Computed values

| crystal | symmetry | case | functional | remark | result | expt. |
|---|---|---|---|---|---|---|
| hexagonal TaN (tantalum nitride) | P63/mmc | (0001) plane strained biaxially by -3% | r2SCAN+rVV10 | - | density of states within about 0.2 eV of the Fermi level 0.185 states/eV per atom; mean Fermi velocity 5.998 10⁵ m/s; energy relative to the unstrained cell 52.38 meV/atom; mean in-plane stress, positive in tension -27.45 GPa | - |
| tetragonal InNaTe2 | I4/mcm | - | DFT-PBE | doubtful: it includes the strain energy of another functional's geometry | formation energy -0.57 eV per atom | - |
| tetragonal Sn2PbBaO6 | P4/mmm | - | optB88-vdW | doubtful: it includes the strain energy of another functional's geometry | formation energy -2.03 eV per atom | - |
| rhombohedral CrMo2N3 | R32 | - | MACE-MPA-0 (machine-learned potential) | - | bulk modulus 354 GPa | - |
| orthorhombic ordered Hf0.25Zr0.5Ti0.25O2 | C222 | -0.8% strain applied along the [001] axis | DFT-PBEsol | without LO-TO splitting | highest zone-center phonon frequency 811 cm⁻¹ | - |
| monoclinic Ge2WO5 | C2/m | - | PET-MAD-S 1.6 (machine-learned potential) | without LO-TO splitting | highest zone-center phonon frequency 957 cm⁻¹ | - |
| tetragonal ordered Hf0.5Ti0.5O2 | P-4m2 | - | GW (G0W0 from PBE) | - | calculated band gap 3.89 eV | Hf0.5Ti0.5O2 (orthorhombic, Pbcn): optical gap 3.42 eV (film, as deposited, indirect allowed transition, XPS Hf:Ti 0.48:0.52, optical absorption) |
| tetragonal Gd2SiMoO8 | I-4 | - | PET-OMat-S (machine-learned potential) | - | volume 12.3 Å³ per atom | - |
| InGaS2 | I222 | on the lattice of InGaSe2 | mBJ | - | calculated band gap 0.94 eV | - |
| cubic Ru2WLi | Fm-3m | - | DFT-r2SCAN | - | elastic constant C44 89.82 GPa; Poisson's ratio (Hill average) 0.327; longitudinal speed of sound in a polycrystal 5.464 km/s; transverse speed of sound in a polycrystal 2.771 km/s; elastic Debye temperature 387.4 K | - |
| PbAl2SnO6 | I-42m | - | PBE0 | - | calculated smallest direct gap 3.385 eV | - |
| tetragonal AlGaCoPd | P4mm | - | DFT-PBE | - | density of states within about 0.2 eV of the Fermi level 0.442 states/eV per atom; mean Fermi velocity 5.408 10⁵ m/s; spin polarisation near the Fermi level 13.42 %; largest spin moment on one atom 0.502 μB | - |
| cubic Cd6Mo | Fm-3m | - | vdW-DF | - | net magnetic moment 0.02 μB per atom | - |
| trigonal TaWSeTe3 | P3m1 | - | rev-vdW-DF2 | - | density of states within about 0.2 eV of the Fermi level 0.631 states/eV per atom | - |
| tetragonal SnCSi14 | P-42m | - | PBE0 | - | calculated smallest direct gap 1.378 eV | - |
| tetragonal ScCdRbN2 | P-4m2 | at the lattice parameters of RbMgScN2 | DFT-PBE | - | lowest optical phonon at the zone centre (negative if imaginary) 50.68 cm⁻¹; mean electronic relative permittivity 5.574; long-wavelength refractive index (mean over directions) 2.361 | - |
| Sr7CaTi8O24 | Pm-3m | +1% biaxial strain in the (111) plane | DFT-PBE | - | volume 12.3 Å³ per atom | - |
| hexagonal ReWS4 | P-6m2 | - | DFT (LDA) | - | density of states within about 0.2 eV of the Fermi level 0.623 states/eV per atom; largest spin moment on one atom 0.000 μB | - |
| hexagonal CrTiP | P-62m | at 10 GPa | DFT-r2SCAN | - | change in volume -4.123 % | - |
| Al4PSb3 | P-4m2 | - | GW (G0W0 from PBE) | - | calculated smallest direct gap 1.375 eV | - |
| ZrTi6PtSi8 | Pm | +0.75% uniaxial strain along [001] | DFT-r2SCAN | - | volume 15.2 Å³ per atom | - |
| zinc-blende boron phosphide | - | (110) plane strained biaxially by +1.2% | DFT-PBEsol | - | static dielectric constant 9.4 | unstrained BP (zincblende, F-43m): static permittivity 11 (300 K) |
| B1 aluminum nitride | - | - | DFT-r2SCAN | - | volume 8.2 Å³ per atom | AlN (P63mc): volume 10.43 Å³/atom (diffraction) |
| trigonal GaIn2PAs2 | P3m1 | +3% strain applied along the [0001] axis | DFT-r2SCAN | - | energy relative to the unstrained cell 8.117 meV/atom; uniaxial stress, positive in tension 3.393 GPa | - |
| HfTi3Si8 | C222 | - | DFT-r2SCAN | doubtful: it includes the strain energy of another functional's geometry | formation energy -0.49 eV per atom | - |
| trigonal ordered Hf0.5Zr0.5S2 | P-3m1 | (0001) plane strained biaxially by +1.5% | GW (G0W0 from PBE) | - | calculated band gap 1.64 eV | - |
| hexagonal Mo4CP2 | P-62m | - | DFT-PBE | - | calculated band gap 0.00 eV | - |
| hexagonal ordered Hf0.5Zr0.5N | P-6m2 | (0001) plane strained biaxially by -3.6% | DFT-PBE | - | density of states within about 0.2 eV of the Fermi level 0.297 states/eV per atom; energy relative to the unstrained cell 59.18 meV/atom; mean in-plane stress, positive in tension -22.88 GPa | - |
| monoclinic ordered Al0.75Ga0.25P | Cm | +3.6% [010] uniaxial strain, lateral dimensions fixed | DFT-PBEsol | - | static dielectric constant 11.5 | - |
| orthorhombic Ge2N2O | Cmc21 | - | DFT-PBEsol | doubtful | formation energy -0.62 eV per atom | - |
| orthorhombic NiPtFePd | Pmmm | - | r2SCAN+rVV10 | - | net magnetic moment 1.26 μB per atom | - |
| TlI (thallium iodide) | - | two-dimensional crystal, in-plane εxx = εyy = +1% | SevenNet-0 (machine-learned potential) | without LO-TO splitting | highest zone-center phonon frequency 79 cm⁻¹ | - |